DFT results

Q: What does rVV10 give for CdSb4Te7 in P-3m1?
A: The volume is 33.3 Å^3/atom.

Task: estimate the MACE-MPA-0 (machine-learned potential) result for Zn6S3SeTe2 in Pmm2.
Answer: volume 23.8 Å^3/atom

Task: estimate the GFN1-xTB (tight binding) result for Al4PAs3 in Pmm2.
Answer: compression modulus 69 GPa

Task: estimate the rev-vdW-DF2 result for Sb4Se3Te3 in C2/m (shear strain of +3% between the [010] and [100] directions).
Answer: mean nearest-neighbor separation 2.909 Å, shortest Sb–neighbor distance in the first coordination shell 2.820 Å and distance from antimony to the furthest atom in its first coordination sphere 3.163 Å

Task: estimate the DFT-LDA result for NaLiO in P63/mmc.
Answer: lattice parameter along the a axis 3.251 Å, length of lattice vector c 6.475 Å, crystal density 2.573 g cm⁻³ and mean nearest-neighbor separation 2.078 Å

Task: estimate the hybrid DFT (HSE06) result for PbCaTiSnO6 in F-43m (in the unit cell of PbCaHfSnO6).
Answer: theoretical bandgap energy 4.23 eV

Task: estimate the SCAN result for RuCo2PtSi8 in P4/mmm.
Answer: D(E) averaged from about 0.4 eV below to about 0.4 eV above EF 0.311 states/eV per atom

Q: What does PET-OMAD-S (machine-learned potential) give for SnSi2 in Fm-3m?
A: The volume is 22.4 Å^3/atom.

Q: What does PET-OMAD-S (machine-learned potential) give for CdZnO2 in P3m1 (-2.25% biaxial strain in the (0001) plane)?
A: The volume is 13.5 Å^3/atom.

Q: What does DFT (r2SCAN) give for PbZnSSe in Pmm2?
A: The harmonic mean of the directional hole effective masses is 0.547 m₀.

Q: What does PET-MAD-S 1.6 (machine-learned potential) give for CuSn in P4/mmm (remark: without LO-TO splitting)?
A: The highest-frequency Γ mode without LO–TO splitting is 105 cm-1.

When unstrained KFeSe2 (C2/c) is measured, the ordered moment is 3 μB (for Fe, give or take 0.2).
Q: What does DFT (r2SCAN) give for KFeSe2 in C2/c (biaxial ε∥ = -1%, (001) plane)?
A: The largest on-site spin moment is 3.329 Bohr magnetons, the strain energy per atom is 0.635 meV/atom and the average in-plane stress (tensile positive) is -0.373 GPa.

Q: What does DFT (r2SCAN) give for a 2D sheet of MoTe2?
A: The theoretical lowest direct bandgap is 1.124 eV.

Task: estimate the LAK result for MgZn2S2Se in P3m1 (biaxial ε∥ = -3%, (0001) plane).
Answer: strain energy per atom 18.41 meV/atom and average in-plane stress (tensile positive) -4.578 GPa

Q: What does DFT (PBE) give for Cu6S5Te in P3m1?
A: The volume is 19.0 Å^3/atom.

Q: What does DFT (PBEsol) give for Cu3Te2 in P4mm (biaxial ε∥ = +3%, (001) plane)?
A: The D(E) averaged from about 0.2 eV below to about 0.2 eV above EF is 0.435 states/eV per atom, the strain energy per atom is 9.732 meV/atom and the average in-plane stress (tensile positive) is 2.691 GPa.